{"formula": "V2AgO6 (vanadium silver oxide)", "sg": "P-1", "xc": "PBEsol", "cell volume per atom [Å3/atom]": 13.4}
{"formula": "ordered InP0.5Sb0.5", "sg": "I-42d", "xc": "CAM-B3LYP", "cell volume per atom [Å3/atom]": 29.8}
{"formula": "orthorhombic perovskite strontium stannate", "sg": "Pnma", "measured": "volume = 13.07 Å³/atom (diffraction)", "xc": "HSE06", "cell volume per atom [Å3/atom]": 13.2}
{"formula": "W2TiMoS8 (tungsten titanium molybdenum sulfide)", "sg": "Pmm2", "xc": "rev-vdW-DF2", "cell volume per atom [Å3/atom]": 18.2}
{"formula": "Zn-Cd-In-Ga compound Zn4CdIn3Ga4", "sg": "I4mm", "xc": "r²SCAN", "cell volume per atom [Å3/atom]": 19.3}
{"formula": "ordered Y2Si0.75Ge1.25O7", "sg": "P1", "xc": "SevenNet-0+D3(BJ) (machine-learned potential)", "cell volume per atom [Å3/atom]": 12.9}
{"formula": "ZnCs2Cl3F2", "sg": "Amm2", "xc": "SevenNet-l3i5 (machine-learned potential)", "cell volume per atom [Å3/atom]": 29.4}
{"formula": "Ag2Te2O7", "sg": "Imma", "xc": "PBEsol", "cell volume per atom [Å3/atom]": 12.9}
{"formula": "Ca4CuNi", "sg": "Pmn21", "xc": "PBEsol", "cell volume per atom [Å3/atom]": 28.4}
{"formula": "Ti-Pt-Au compound TiPt4Au4", "sg": "Cm", "xc": "PBEsol", "cell volume per atom [Å3/atom]": 15.8}
{"formula": "ordered SbSe0.5S1.5", "sg": "Cm", "xc": "HSE06+D3", "cell volume per atom [Å3/atom]": 25.1}
{"formula": "rhombohedral bismuth triiodide", "sg": "R-3", "measured": "volume = 42.23 Å³/atom (diffraction)", "xc": "rVV10", "cell volume per atom [Å3/atom]": 43.0}
{"formula": "Lu4Te3SO3", "sg": "C2", "xc": "PBEsol", "cell volume per atom [Å3/atom]": 20.7}
{"formula": "Ag-Sn compound Ag8Sn", "sg": "I4/mmm", "xc": "PBEsol", "cell volume per atom [Å3/atom]": 17.3}
{"formula": "diamond (carbon)", "measured": "volume = 5.67 Å³/atom (293 K, diffraction)", "xc": "SCAN", "cell volume per atom [Å3/atom]": 5.6}
{"formula": "HfTi2Ge2 (hafnium titanium germanide)", "sg": "P4/mbm", "xc": "PET-OMAD-S (machine-learned potential)", "cell volume per atom [Å3/atom]": 16.5}
{"formula": "TiVAs (titanium vanadium arsenide)", "sg": "P4/nmm", "xc": "MACE-MPA-0 (machine-learned potential)", "cell volume per atom [Å3/atom]": 14.5}
{"formula": "Cu2PbTe3 (copper lead telluride)", "sg": "Cm", "xc": "PBEsol", "cell volume per atom [Å3/atom]": 28.9}
{"formula": "Pt-Ag compound Pt3Ag2", "sg": "I4/mmm", "xc": "PBEsol", "cell volume per atom [Å3/atom]": 15.6}
{"formula": "Fe2AsPSe2", "sg": "P21", "xc": "PBEsol", "cell volume per atom [Å3/atom]": 14.8}
{"formula": "WVO4 (tungsten vanadium oxide)", "sg": "Pmn21", "xc": "PET-OMat-S (machine-learned potential)", "remark": "doubtful: it relaxed to a cell whose proportions differ from the given one's by over 8%", "cell volume per atom [Å3/atom]": 11.6}
{"formula": "CdZn2Au6Mg3Ba3", "sg": "C2", "xc": "SevenNet-l3i5 (machine-learned potential)", "cell volume per atom [Å3/atom]": 25.6}
{"formula": "In4AgCuSb2Se4", "sg": "C222", "xc": "PBEsol", "cell volume per atom [Å3/atom]": 28.5}
{"formula": "Y-Zn-Ga compound YZn4Ga2", "sg": "Cmmm", "xc": "PET-MAD-S 1.6 (machine-learned potential)", "cell volume per atom [Å3/atom]": 16.8}
{"formula": "sodium yttrium chloride (Na3YCl6)", "sg": "R-3", "measured": "Na3YCl6 (P21/c): volume = 25.23 Å³/atom (293 K, diffraction)", "xc": "WC", "cell volume per atom [Å3/atom]": 26.4}
{"formula": "Sr-Mg-Sn compound SrMg2Sn2", "sg": "P4/nmm", "xc": "r²SCAN", "cell volume per atom [Å3/atom]": 27.9}
{"formula": "ordered Sn0.4Ge0.6S0.2Te0.5Se0.3", "sg": "Pm", "xc": "MACE-MPA-0 (machine-learned potential)", "cell volume per atom [Å3/atom]": 28.3}
{"formula": "LaYO3", "sg": "R-3", "xc": "r²SCAN", "cell volume per atom [Å3/atom]": 16.0}
{"formula": "orthorhombic perovskite cadmium hafnate", "xc": "SevenNet-0 (machine-learned potential)", "cell volume per atom [Å3/atom]": 12.8}
{"formula": "Lu6Al2N (lutetium aluminum nitride)", "sg": "Fm-3m", "xc": "PBEsol", "cell volume per atom [Å3/atom]": 21.5}
{"formula": "ordered Ga0.5Al0.5P", "sg": "P2/m", "xc": "r2SCAN+D3(BJ)-ATM", "cell volume per atom [Å3/atom]": 20.6}
{"formula": "Ti-Pd-Zn compound Ti4Pd4Zn", "sg": "I4/mmm", "xc": "PET-OMat-S (machine-learned potential)", "cell volume per atom [Å3/atom]": 15.6}